We ran HSE06@PBE on 2H-WTe2 (-0.75% axial strain in the [1-100] direction) and found that its calculated Eg^dir is 1.438 eV.

We ran PBE0@PBE on SrAgOF (space group P4/nmm) and found that its calculated energy band gap is 2.26 eV.

When BaGeO3 (space group Amm2) is calculated with TASK, the harmonic mean of the directional hole effective masses is 1.408 m_0.

Measurements on CuAlO2 (R-3m) find a volume of 10.04 Å³/atom (diffraction). We ran PBEsol on CuAlO2 (space group I-42d) and found that its mean atomic volume is 10.9 Å3/atom.

We ran r2SCAN on TaVP2 (space group C2) (+0.5% biaxial strain in the (001) plane) and found that its mean atomic volume is 14.7 Å3/atom.

When YGa2 (space group P6/mmm) is calculated with r2SCAN, the DOS near EF (about ±0.2 eV) is 0.358 states/eV per atom and the average band velocity magnitude at EF is 6.879 10⁵ m/s.

In experiments on MgTiO3 (R-3), the static permittivity is 17. We ran PBE on geikielite (MgTiO3) and found that its static dielectric constant κ is 19.8.

We ran r2SCAN+D3(BJ) on Ga4TeSe3 (space group P-3m1) (P-3m1 ordered phase, 17% dissimilar pairs) and found that its CBM effective mass is 0.15 m_0.